Calculated properties

formula, symmetry, case, method, remark, highest phonon wavenumber at q = 0 (without LO–TO splitting) [cm-1], expt.
MnRh₂Sb, Fm3̄m, constrained to the MnCo₂Sb lattice, SevenNet-l3i5 (machine-learned potential), without LO-TO splitting, 262, -
ordered CuIn₀.₅Al₀.₅Te₂, I4̄2m, -, PET-OMAD-S+D3(BJ) (machine-learned potential), without LO-TO splitting, 339, -
Nb2OSe3, P3m1, -, rVV10, without LO-TO splitting, 432, -
rutile TiO₂, P4₂/mnm, -, r2SCAN, without LO-TO splitting, 812, "highest zone-centre phonon = 826 cm⁻¹ (rutile, B2g, highest Raman-active mode)"
LaYV₂O₈, I4̄m2, -, r2SCAN, without LO-TO splitting, 907, -
Ga₂AlPSb₂, Imm2, -, PBEsol, without LO-TO splitting, 383, -
NbNiPt, C2/c, biaxially strained by +3% in the (001) plane, r2SCAN, without LO-TO splitting, 268, -
Ga₅AlN₆, C222, -, PET-OMat-S (machine-learned potential), without LO-TO splitting, 705, -
InP₂O₄Br, P4/mmm, -, HSE06, without LO-TO splitting, 641, -
Ir₃ZnGa₂, P4/mmm, -, PBEsol, without LO-TO splitting, 254, -
HfZrSnSe₆, P312, "-1.5% (0001) biaxial strain, out-of-plane dimension fixed", r2SCAN+D3(BJ), without LO-TO splitting, 250, -
ordered Si₀.₁Ge₀.₉, I4̄m2, -, r2SCAN, without LO-TO splitting, 398, -
FePd2Cu, P4/mmm, -1.5% uniaxial strain along [001], r2SCAN, without LO-TO splitting, 256, -
Mn2CoAl, F-43m, +3% shear strain between [110] and [001], CHGNet 0.3.0 (machine-learned potential), without LO-TO splitting, 316, -
CaHfGa, P4/nmm, -, PET-MAD-S 1.6 (machine-learned potential), without LO-TO splitting, 196, -
Ta2VB4, Immm, -, PET-OMAD-S (machine-learned potential), without LO-TO splitting, 926, -
ZnGeAs₂, R3m, -, r2SCAN, without LO-TO splitting, 289, ZnGeAs2 (I-42d): highest zone-centre phonon = 276 cm⁻¹ (room-temperature micro-Raman)
ordered Zn₀.₁₂₅Hg₀.₈₇₅S₀.₁₂₅Se₀.₈₇₅, P3m1, -, r2SCAN, without LO-TO splitting, 256, -
VCrO₂, R3̄m, -, SevenNet-l3i5 (machine-learned potential), not the ground state; doubtful: it relaxed to a cell whose proportions differ from the given one's by over 8%; without LO-TO splitting, 607, -
Pb₃Si₂, R3̄m, constrained to the Sn₃Si₂ lattice, PBEsol, without LO-TO splitting, 470, -
Sr₆ZrSe₈, Fm3̄m, -, PET-OMAD-S (machine-learned potential), without LO-TO splitting, 189, -
Ge₆SiC, P3m1, "+1.5% (0001) biaxial strain, out-of-plane dimension fixed", PET-OMAD-S (machine-learned potential), without LO-TO splitting, 606, -
ordered SnS₀.₁₂₅Se₀.₇₅Te₀.₁₂₅, Cmmm, -, r2SCAN, without LO-TO splitting, 161, -
ordered Ba₂Si₀.₅Ge₀.₅O₄, Pmn2₁, -, HSE06, without LO-TO splitting, 918, -